Within r²SCAN, c-BN (at 1.5 GPa) is found to have a static dielectric constant κ of 7. In the lab, BN (cubic, F-43m) at ambient pressure shows a static permittivity of 7.1 (300 K, IR reflectivity).
Al1 B1 N2 in Pmc21, #26 (+3% uniaxial strain along [100], other dimensions held) was studied in GGA-PBEsol, where its ⟨dNN⟩ equals 1.672 Å, its shortest Al–neighbor distance in the first coordination shell equals 1.860 Å and its maximum first-shell Al–neighbour separation r_max equals 1.901 Å.
K2S3 (potassium sulfide) in Cmc21, #36 was studied in r2SCAN+D3(BJ)-ATM, where its lowest optical phonon frequency at Γ (imaginary shown as negative) equals 63.28 1/cm, its mean high-frequency relative permittivity equals 3.841 and its n_avg (long-wavelength limit, mean over directions) equals 1.960.
Within GGA-PBEsol, Sn2Ge2SSe3 in R-3m is found to have an a-axis length of 4.014 Å, a length of lattice vector c of 39.70 Å, a calculated density of 5.861 g/cm^3, a ⟨dNN⟩ of 2.822 Å, a shortest Se–neighbor distance in the first coordination shell of 2.795 Å and a maximum first-shell Se–neighbour separation r_max of 2.946 Å.
IrInAs in F-43m was studied in DFT-LDA, where its density of states within about 0.2 eV of the Fermi energy equals 0.482 states/eV per atom and its mean carrier speed at the Fermi energy equals 6.270 10⁵ m/s.
Mg6AlSn in P-6m2 (+2.25% biaxial strain in the (11-20) plane, other dimensions held) was studied in DFT-LDA, where its density of states within about 0.2 eV of the Fermi energy equals 0.374 states/eV per atom.
Within HSE, β-InSe is found to have a calculated direct band gap of 1.213 eV. Experimentally, InSe (P63/mmc) has a band gap of 1.27 eV (300 K, optical absorption).
Within PET-OMAD-S (machine-learned potential), AuBiS2 (gold bismuth sulfide) in P3m1, #156 is found to have a C11 of 48.66 GPa, a C12 of 82.52 GPa, a C13 of 39.05 GPa, a C33 of 74.42 GPa and a C44 of -17.42 GPa.
Within HSE, TiO2 in P42/nmc is found to have a calculated direct band gap of 4.068 eV. In experiments on TiO2 (anatase, I41/amd), the smallest direct gap is 3.98 eV (experiment quoted from earlier work).
Within GGA-PBEsol, delafossite CuAlO2 in R-3m, #166 is found to have a calculated direct band gap of 2.509 eV.
hcp Ru in P63/mmc (+1.5% biaxial strain in the (10-10) plane) was studied in GGA-PBEsol, where its density of states within about 0.2 eV of the Fermi energy equals 0.839 states/eV per atom and its mean carrier speed at the Fermi energy equals 6.472 10⁵ m/s.
Within DFT-LDA, B2 NiGa in Pm-3m, #221 is found to have a mean atomic volume of 12 Å³ per atom. Experimentally, it has a volume of 12.02 Å³/atom (diffraction).
Ga2 S1 Se1 in P-3m1, #164 was studied in PBE+D3(BJ), where its calculated density equals 4.530 g/cm^3, its ⟨dNN⟩ equals 2.408 Å, its a-axis length equals 3.680 Å, its length of lattice vector c equals 15.66 Å and its avg. NN distance at the Ga site (4 neighbors) equals 2.418 Å.
Within RPBE+D3, Ce2 S1 Te1 in P4/mmm, #123 (remark: doubtful) is found to have a total magnetic moment per atom of 0.4 μ_B/atom.
Within PET-MAD-S 1.6 (machine-learned potential), Al2 As1 Sb1 in P-4m2, #115 (remark: without LO-TO splitting) is found to have a top zone-centre optical mode of 357 1/cm.
Ba2 Nb2 O12 Sr1 Zr2 in R-3m, #166 was studied in GGA-PBEsol, where its directionally averaged hole effective mass (harmonic mean) equals 1.332 m_0.